DFT results

At the r2SCAN+rVV10 level, a (015)-oriented surface of orthorhombic Ni<sub>4</sub>Pd (Immm) shows a γ<sub>surf</sub> of 2.22 J/m2.
According to DFT (r2SCAN), a (20-1)-oriented surface of monoclinic iron monosilicide (C2/m) has a γ<sub>surf</sub> of 1.85 J/m2.
According to DFT (r2SCAN), eta-AuSn<sub>4</sub> (Ccce) (spin-unpolarized) has a density ρ of 8.75 g/cm^3, an E<sub>coh</sub> per atom of 3.26 eV atom⁻¹ and a density of states at the Fermi energy of 0.431 per eV per atom. As measured, AuSn4 (η, PtSn4 type, Aea2) has a density of 9.2 g/cm³.
At the DFT (r2SCAN) level, monoclinic Sr<sub>9</sub>La<sub>6</sub>Al<sub>6</sub>Re<sub>2</sub>Tc<sub>2</sub>O<sub>35</sub> (C2/m) shows a largest atomic magnetic moment of 1.39 μ_B and a net magnetization of 0.00 T.
According to DFT (r2SCAN), tetragonal tungsten hemiboride (I4<sub>1</sub>/amd) has a total magnetic moment per atom of 0.00 μB per atom.
At the r2SCAN+rVV10 level, trigonal SbAsSe<sub>3</sub> (P3<sub>1</sub>) shows a computed band-gap energy of 0.74 eV.
At the r2SCAN+U level, orthorhombic cobaltous sulfate (Cmcm) shows a heat of formation of -1.55 eV atom⁻¹. Measurements on CoSO4 (Cmcm) find a formation enthalpy of -888 kJ/mol (powder, 298.15 K, calorimetry).
According to hybrid DFT (HSE06), LiBiSe2 (Fd-3m) has a computed band-gap energy of 2.09 eV.
At the hybrid DFT (HSE06) level, tetragonal HgMnTe (P4/nmm) shows a largest atomic magnetic moment of 4.44 μ_B, a net magnetization of 0.00 T and an energy gain of the FM state over the most stable alternative spin configuration of -217 meV per magnetic atom.
At the a learned potential, on a structure that the potential relaxed and DFT didn't level, orthorhombic ZrRuP<sub>2</sub> (Pbca) shows a V<sub>MLIP</sub> (MLIP-relaxed geometry, not DFT-relaxed) of 15.65 Å3/atom, a MLFF formation energy E<sub>form</sub> of the MLFF-optimised structure without DFT re-optimisation of -0.891 eV atom⁻¹ and an energy relative to competing phases from a machine-learning potential, on a geometry optimized with the potential but not with DFT of 201 meV per atom.
According to DFT (r2SCAN), rhombohedral Co<sub>5</sub>Ge (R32) has a K<sub>0</sub> of 200 GPa.
According to DFT (r2SCAN), triclinic MoCu<sub>3</sub> (P-1) (spin-unpolarized) has a heat of formation of 0.06 eV atom⁻¹.
According to DFT (r2SCAN), trigonal Zr<sub>2</sub>TiO<sub>6</sub> (P-31m) has a heat of formation of -3.36 eV atom⁻¹.
At the DFT (r2SCAN) level, rhombohedral Sr<sub>3</sub>Y<sub>2</sub>Sb<sub>4</sub> (R3) shows a heat of formation of -1.25 eV atom⁻¹.
At the G0W0 with the Bethe-Salpeter equation (from r2SCAN) level, rhombohedral LiBa<sub>2</sub>Al(BF<sub>4</sub>)<sub>2</sub>F<sub>6</sub> (R3) shows a computed optical bandgap at the G0W0/BSE level of 10.95 eV, a lowest direct excitonic transition energy from G₀W₀ and the Bethe–Salpeter equation of 11.01 eV and a computed excitonic binding energy entering the optical bandgap of 1.74 eV.
According to DFT (r2SCAN), YFeGeSi (Cmcm) has an elastic shear modulus of 60 GPa and an E of 151 GPa.
At the DFT (r2SCAN) level, a (001)-oriented surface of tetragonal NaBa<sub>3</sub>Sc<sub>2</sub>InAs<sub>2</sub>O<sub>5</sub> (I-4m2) (remark: may be polar) shows a γ<sub>surf</sub> of 0.87 J/m2.
At the r2SCAN+rVV10 level, monoclinic ScCoNi<sub>3</sub>As<sub>4</sub> (Pm) shows a mean atomic volume of 14.9 Å3/atom.
At the r2SCAN+rVV10 level, monoclinic Sc<sub>2</sub>SiSe<sub>5</sub> (C2/m) shows a heat of formation of -1.40 eV atom⁻¹.
According to r2SCAN+rVV10, tetragonal cobalt monoselenide (P4<sub>2</sub>/mnm) has a density ρ of 5.33 g/cm^3 and an E<sub>coh</sub> per atom of 4.05 eV atom⁻¹. In the lab, CoSe (P63/mmc) shows a density of 7.65 g/cm³ (288 to 298 K) and a cohesive energy of 721 kJ/mol (heats of formation).
According to r2SCAN+rVV10, triclinic LaMg<sub>2</sub>AsS<sub>5</sub> (P-1) has a heat of formation of -1.43 eV atom⁻¹.
According to DFT (r2SCAN), hexagonal HfFeP (P-62m) has a density ρ of 10.49 g/cm^3, an energy relative to competing phases of -17 meV per atom, an E<sub>coh</sub> per atom of 5.78 eV atom⁻¹ and a density of states at the Fermi energy of 0.28 per eV per atom.
According to r2SCAN+rVV10, the (001) surface of NaCdInBi2 (P2/m) has a γ<sub>surf</sub> of 0.34 J/m2.
At the DFT (r2SCAN) level, Mo9Si (P-1) shows a total magnetic moment per atom of 0.00 μB per atom.
According to r2SCAN+rVV10, the (10-14) surface of BiInSe2 (R-3m) has a γ<sub>surf</sub> of 0.38 J/m2.
At the r2SCAN+rVV10 level, a (310)-oriented surface of cubic Na<sub>3</sub>In<sub>3</sub>Sn<sub>5</sub> (P-43m) shows a work function Φ of 3.56 eV.
At the DFT (r2SCAN) level, trigonal HfMnZn<sub>2</sub> (P3m1) shows a heat of formation of -0.15 eV atom⁻¹.
According to DFT (r2SCAN), hexagonal MnFe<sub>2</sub>Sb<sub>3</sub> (P6<sub>3</sub>/mcm) has a stabilization energy of the best altermagnetic state over the best non-altermagnetic state of -14.5 meV per magnetic atom.
At the r2SCAN+U+rVV10 level, Ni2SnRuO6 (C2) shows a total magnetic moment per atom of 0.00 μB per atom.
At the DFT (r2SCAN) level, rhombohedral ScTi<sub>4</sub>Co<sub>3</sub>Pd<sub>12</sub> (R3m) (remark: the magnetic order is undecided) shows a largest atomic magnetic moment of 1.62 μ_B, a net magnetization of 0.12 T, an absolute DOS spin polarization at E<sub>F</sub> of 72 % and an energy gain of the FM state over the most stable alternative spin configuration of 2 meV per magnetic atom.
According to DFT (r2SCAN), NbCr2C2 (P63/mmc) has a density ρ of 6.54 g/cm^3, an E<sub>coh</sub> per atom of 5.91 eV atom⁻¹ and a density of states at the Fermi energy of 0.305 per eV per atom.
According to DFT (r2SCAN), hexagonal La<sub>3</sub>O<sub>4</sub> (P6<sub>3</sub>/mmc) has a mean atomic volume of 18.6 Å3/atom.